wolframite-type MnMoO4 (P2/c)
functional: PBE+U
static dielectric constant: 19.1
measured: MnMoO4 (C2/m): static permittivity = 8.5 (ceramic, microwave frequency)

La3Si2 (P4/mbm)
functional: B3LYP
formation energy: -0.64 eV/atom

B20 PdGa
functional: DFT-r2SCAN
V/N: 14.8 Å³/atom
measured: volume = 14.68 Å³/atom (295 K, diffraction)

1T-stannic selenide (P-3m1)
functional: r²SCAN+rVV10
cohesive energy per atom: 3.40 eV/atom
measured: cohesive energy = 3.03 eV per atom (heats of formation)

CsCl-type caesium iodide (Pm-3m)
functional: DFT-HSE06
Debye temp.: 105 K
measured: Debye temperature = 126 K (CsCl structure, 298 K, from elastic constants, from room-temperature elastic constants)

full-Heusler LiPd2Ge
functional: optB86b-vdW
formation energy: -0.59 eV/atom

KY(TeO3)2 (Pnma)
functional: r²SCANh
calculated energy gap: 4.18 eV

beta-HfB2O5
functional: DFT-HSE06
formation energy: -2.93 eV/atom

rutile manganous fluoride (P42/mnm)
functional: rev-vdW-DF2
spin magnetic moment of Mn: 4.14 μB
measured: ordered moment = 5 μB (rutile, for Mn)

HgTe (mercury(II) telluride) (F-43m)
functional: rev-vdW-DF2
bulk modulus B0: 37 GPa
measured: bulk modulus = 43 GPa (zincblende)

rock-salt zirconium(IV) carbide
functional: vdW-DF2
longitudinal acoustic velocity (vL): 7.97 km/s
speed of sound (shear): 4.86 km/s
Debye temp.: 667 K
measured: longitudinal speed of sound = 8.24 km/s (298 K), Debye temperature = 587 K (diffraction)

GdPdBi (F-43m)
functional: revPBE
spin magnetic moment of Gd: 6.96 μB

bertrandite Be4Si2O7(OH)2
functional: PBE+D3
V/N: 8.8 Å³/atom
measured: volume = 8.94 Å³/atom (diffraction)

Ba2GdInSe5 (Cmc21)
functional: r²SCAN+rVV10
remark: in its own antiferromagnetic order
net magnetization: 0.00 Bohr magnetons per atom

AlB2-type vanadium diboride (P6/mmm)
functional: SCAN
net magnetization: 0.00 Bohr magnetons per atom

hafnium tin carbide MAX phase (P63/mmc)
functional: optB88-vdW
unit-cell parameter a: 3.349 Å
unit-cell parameter c: 14.379 Å
measured: a = 3.32, c = 14.388 Å

AgVO2(IO3)2 (Pccn)
functional: SCAN
calculated energy gap: 1.41 eV

hexagonal Laves phase TaFe2
functional: PET-OMATPES (a learned potential that was trained on r²SCAN), at its own relaxed structure and not DFT's
V/N: 13.4 Å³/atom

Cs3Sb2Br9 (caesium antimony bromide) (P-3m1)
functional: r²SCAN-L
unit-cell parameter a: 7.936 Å
unit-cell parameter c: 9.771 Å
measured: a = 7.902, c = 9.712 Å (layered vacancy-ordered perovskite, 300 K, powder XRD)

siderite (iron(II) carbonate) (R-3c)
functional: AM05
net magnetization: 0.80 Bohr magnetons per atom

zircon-type ZrSiO4, based on the r2SCAN crystal structure
functional: r²SCAN0
calculated minimum direct energy gap: 7.91 eV

Heusler Ni2NbAl
functional: vdW-DF-cx
net magnetization: 0.00 Bohr magnetons per atom

Heusler Ni2TaAl
functional: HSE06, corrected for spin-orbit coupling
formation energy: -0.48 eV/atom

MgZn2-type HfAl2
functional: LAK
unit-cell parameter a: 5.257 Å
unit-cell parameter c: 8.700 Å
measured: a = 5.23, c = 8.651 Å (Zn2Mg type)

orthorhombic perovskite sodium trifluoromanganate
functional: r²SCAN+U
elastic stiffness coefficient c33: 95.8 GPa
elastic stiffness coefficient c44: 21.6 GPa
elastic stiffness coefficient c66: 27.8 GPa

β-lithium metagallate
functional: DFT-r2SCAN
cohesive energy per atom: 4.74 eV/atom

α-gallium(III) fluoride, based on the r2SCAN crystal structure
functional: mBJ
calculated minimum direct energy gap: 9.06 eV
measured: band gap = 9.8 eV

rock-salt KBr (Fm-3m)
functional: revPBE+D3
longitudinal acoustic velocity (vL): 3.01 km/s
speed of sound (shear): 1.68 km/s
Debye temp.: 159 K
measured: longitudinal speed of sound = 3.032 km/s (NaCl structure, polycrystal, derived from elastic constants and density, VRH average), transverse speed of sound = 1.696 km/s (rock salt, single crystal, 300 K, Hill average of single-crystal constants, ultrasonic pulse), Debye temperature = 174 K (cubic)

K2AgVS4 (Fddd)
functional: r²SCAN+D4
formation energy: -1.10 eV/atom

Eu9MgB20O41S2 (P63/m)
functional: DFT-PBE
formation energy: -2.63 eV/atom

HfRh3 (Pm-3m)
functional: MS2
net magnetization: 0.00 Bohr magnetons per atom

α-As2Te3 (C2/m)
functional: AM05
shear modulus of a randomly oriented polycrystal: 16.5 GPa
E_iso: 38.9 GPa
isotropic Poisson ratio ν: 0.181
elastic stiffness coefficient c11: 25.7 GPa
elastic stiffness coefficient c12: 5.5 GPa
elastic stiffness coefficient c13: 3.7 GPa